Computed values

Calculations on a S substitutional on N (next to 1 Al and 3 Ga) in ordered Ga0.5Al0.5N (space group No. 156) ((0001)-oriented, in-plane biaxial strain of -2%, 1 of 18 sites doped) with GGA-PBEsol yield a unit-cell parameter a of 3.083 Å, a cell parameter along the c axis of 5.273 Å, a mean distance between the dopant and its 4 nearest neighbours of 2.228 Å and a lattice volume change on a per-atom basis of 2.446 %.
With r²SCAN, we obtain for the (010) surface of Zn5S2Se2Te (space group Imm2) (8.0 Å film) an electron affinity χ of 3.42 eV.
Calculations on the (010) ordered W0.5Mo0.5 surface (space group No. 67) (6.7 Å thick film) with r²SCAN yield a theoretical energy band gap of 0.00 eV.
Calculations on an As substitutional on S in TaMoS2Se2 (space group No. 187) (1 out of 8) with DFT-LDA (remark: doubtful: it includes the strain energy of another functional's geometry) yield a substitution energy of 2.38 eV.
Calculations on a Li substitutional on Mg (7-fold site) in alpha-magnesium antimonide (1 out of 18) with GGA-PBEsol yield a substitution energy of 0.04 eV.
Calculations on a neutral vacant Ge site (6-fold site) in ordered SnGe1.5Si0.5N4 (space group No. 12) (28 atoms per supercell) with GGA-PBEsol yield a mean outward NN displacement Δr around the defect of 0.093 Å and a maximum host-atom displacement Δr_max of 0.251 Å.
Calculations on the (110) face of stishovite (silica) (8.9 Å thick film) with r²SCAN yield a theoretical energy band gap of 4.39 eV. In the lab, bulk SiO2 (P42/mnm) shows an optical gap of 8.75 eV (single crystal, 290 K, optical absorption threshold).
With GGA-PBE, we obtain for ordered In0.25Ga0.25Al0.5Sb (space group No. 121) an electron effective mass m* of 0.03 m_0.
Calculations on the (11-20) ordered Sn0.25Si0.25Ge0.5 surface (space group No. 160) (H-terminated 6.3 Å slab) with GGA-PBE yield a surface energy γ relative to the bulk crystal and gas-phase H2 of 0.247 J/m2.
With DFT-LDA, we obtain for a neutral vacant Zn site (site 5 of 5) in CdZn5S3Te3 (space group No. 156) (36 atoms per supercell) (remark: doubtful) a net spin magnetic moment per cell of 0.162 μ_B and a maximum atom-resolved spin moment of 0.021 μ_B.
With PET-OMat-S (machine-learned potential), we obtain for a neutral Sr vacancy in rock-salt SrTe (space group Fm-3m) (32-atom cell, Te-rich) a formation energy E_f of 1.89 eV.
Calculations on Pt4Ni3 (space group Cm) with r²SCAN yield an electronic DOS in a window of about ±0.4 eV centered on the Fermi energy of 0.882 states/eV per atom, a near-EF spin polarization of -39.80 % and a maximum atom-resolved spin moment of 1.001 μ_B.
With PET-MAD-S 1.6 (machine-learned potential), we obtain for InGaBAs3 (space group No. 156) a cell volume per atom of 21.4 Å³/atom.
With DFT-LDA, we obtain for a B substitutional on Si (site 1 of 5) in CSi5 (space group No. 187) (10% B doping) an electronic DOS in a window of about ±0.4 eV centered on the Fermi energy of 0.161 states/eV per atom.
With r²SCAN+D3(BJ), we obtain for AgCdAsS3 (space group No. 9) (remark: doubtful: it includes the strain energy of another functional's geometry) an E_f of -0.43 eV atom⁻¹.
With GGA-PBEsol, we obtain for Cl substituting for Se in Cd2SeTe (space group P3m1) (1 in 9) (remark: doubtful) a substitution energy of 0.29 eV.
With SevenNet-l3i5 (machine-learned potential), we obtain for the (110) face of yttrium scandium nitride (YScN2) (space group No. 123) (21.3 Å thick film) a surface energy per unit area of 0.84 J/m2.
With SevenNet-0 (machine-learned potential), we obtain for a neutral vacant O site (next to 1 Nb and 1 Ti) in strontium niobium titanium oxide (Sr2NbTiO6) (space group No. 123) (30-atom cell, chemical potentials of the pure elements) a formation energy E_f of 5.55 eV.
With GGA-PBE, we obtain for CsOs2O6 (space group I41/amd) (remark: doubtful: the average over energy may be far from the value at the Fermi level itself, and can even change the other way) an electronic DOS in a window of about ±0.4 eV centered on the Fermi energy of 0.598 states/eV per atom.
With GGA-PBEsol, we obtain for a neutral native La interstitial in potassium lanthanum oxide (KLaO2) (space group No. 166) (28 atoms per supercell) a maximum host-atom displacement Δr_max of 0.988 Å.
Calculations on the (101) surface of AuTl2 (space group I4/mcm) (8.9 Å film) with GGA-PBEsol yield a surface energy per unit area of 0.44 J/m2.
With vdW-DF-C09, we obtain for a neutral Si-on-Nb antisite in NbSi3C4 (space group P3m1) (32-atom cell) an electronic DOS in a window of about ±0.4 eV centered on the Fermi energy of 0.195 states/eV per atom.
With GGA-PBEsol, we obtain for the (111) magnesium silicide surface (space group No. 225) (11.0 Å thick film) a surface energy per unit area of 0.67 J/m2.
Calculations on a Pt substitutional on Cu in θ-CuGa2 (space group No. 123) (doped with 25% platinum and biaxially strained by -0.75% in the (001) plane) with GGA-PBEsol yield an electronic DOS in a window of about ±0.4 eV centered on the Fermi energy of 0.262 states/eV per atom.